Calculations on RbLi3Sc2Sb2Te2 (space group R3m) with r2SCAN+rVV10 yield a mean atomic volume of 25.4 Å³ per atom.
With DFT-r2SCAN, we obtain for Y5Si3C (space group P63/mcm) a mean atomic volume of 22.2 Å³ per atom.
Calculations on GeW8Se7S8 (space group P3m1) with r2SCAN+D4 yield a mean atomic volume of 19.5 Å³ per atom.
With DFT-r2SCAN, we obtain for PrNiIn2 (space group Cmcm) a mean atomic volume of 22.1 Å³ per atom.
With DFT-r2SCAN, we obtain for Pt3Sn2 (space group Cmcm) a mean atomic volume of 18.9 Å³ per atom.
With DFT-r2SCAN, we obtain for LaAsS (space group Pnma) a mean atomic volume of 24.3 Å³ per atom.
Calculations on LiCrSiO4 (space group Pnma) with r2SCAN+U yield a mean atomic volume of 9.6 Å³ per atom.
With DFT-r2SCAN, we obtain for Rb2PbW3O12 (space group R32) a mean atomic volume of 15.9 Å³ per atom.
With r2SCAN+rVV10, we obtain for Ac2MgHfTe6 (space group P21/c) a mean atomic volume of 32.3 Å³ per atom.
Calculations on TlVO3 (space group Pbcm) with DFT-HSE06 yield a mean atomic volume of 17.6 Å³ per atom.
Calculations on MoTc2Be (space group Fm-3m) with DFT-r2SCAN yield a mean atomic volume of 13.4 Å³ per atom.
With r2SCAN+rVV10, we obtain for Sc3C2Cl (space group P-3m1) a mean atomic volume of 14.9 Å³ per atom.
With HSEsol, we obtain for Ag8In8SbTe7S7I (space group P1) a mean atomic volume of 28.8 Å³ per atom.
Calculations on MnSiTe3 (space group Cc) with DFT-r2SCAN yield a mean atomic volume of 31.2 Å³ per atom.
Calculations on ZrIr2Zn (space group P4/mmm) with HSEsol yield a mean atomic volume of 15.1 Å³ per atom.
Calculations on Ga2ZrSe4 (space group P3m1) with DFT-HSE06 yield a mean atomic volume of 28.2 Å³ per atom.
Calculations on Ca2Ge (space group Fm-3m) with DFT-r2SCAN yield a mean atomic volume of 30.7 Å³ per atom. Experiment gives Ca2Ge (P63mc) a volume of 31.39 Å³/atom (diffraction).
With DFT-r2SCAN, we obtain for Y8ON7 (space group Fm-3m) a mean atomic volume of 14.5 Å³ per atom.
Calculations on BaLaZnTaO6 (space group Pc) with DFT-HSE06 yield a mean atomic volume of 13.3 Å³ per atom.
Calculations on Ca4Bi2Se (space group Fd-3m) with DFT-r2SCAN yield a mean atomic volume of 38.8 Å³ per atom.
Calculations on NiTc2O8 (space group P-3) with r2SCANh yield a mean atomic volume of 15.6 Å³ per atom.
With r2SCAN+rVV10, we obtain for stannic sulfide (SnS2) (space group P-3c1) a mean atomic volume of 24.4 Å³ per atom.
With DFT-HSE06, we obtain for InAlS3 (space group P61) a mean atomic volume of 24.0 Å³ per atom.
Calculations on LiBaCuTe2 (space group Fddd) with DFT-r2SCAN yield a mean atomic volume of 27.1 Å³ per atom.